Computed values

compound  symmetry  system  experimental value  functional  remark  result
HgGa<sub>4</sub>As<sub>4</sub>Se  R3m, #160  ε_[1-100] = +3.6%, uniaxial  -  r2SCAN meta-GGA  -  energy relative to the unstrained cell 9.201 meV/atom; uniaxial stress, positive in tension 3.479 GPa
MgIr<sub>2</sub>Sn<sub>2</sub>  P-3m1, #164  -  -  r2SCAN+SOC  doubtful: it includes the strain energy of another functional's geometry  energy of formation -0.37 eV per atom
Ti<sub>2</sub>Al<sub>7</sub>  Fmmm, #69  -  -  DFT (PBEsol)  -  volume 15.8 Å³ per atom
Hf<sub>2</sub>IrSi<sub>2</sub>  P4/mbm, #127  +4.5% shear, axes [100] and [001]  -  DFT-LDA  -  density of states within about 0.2 eV of the Fermi level 0.425 states/eV per atom
SrYAuS3  P21/m  -  -  MACE-MPA-0+D3(BJ) (machine-learned potential)  -  shear modulus (Hill average) 28.71 GPa; Young's modulus (Hill average) 73.84 GPa; Poisson's ratio (Hill average) 0.286; longitudinal speed of sound in a polycrystal 4.100 km/s; transverse speed of sound in a polycrystal 2.244 km/s; elastic Debye temperature 262.7 K
TiBi<sub>2</sub>RuO<sub>6</sub>  R3, #146  -  -  r2SCAN meta-GGA  -  mean electron mass 0.40 electron masses
Ti<sub>3</sub>Br<sub>2</sub>Cl<sub>4</sub>  P3m1, #156  -  -  BEEF-vdW  -  energy of formation -1.46 eV per atom
A15 Mo3Pt  Pm-3n  at 20 GPa  Mo3Pt (Pm-3n) at ambient pressure: volume = 15.50 Å³/atom (diffraction)  AM05  -  volume 14.3 Å³ per atom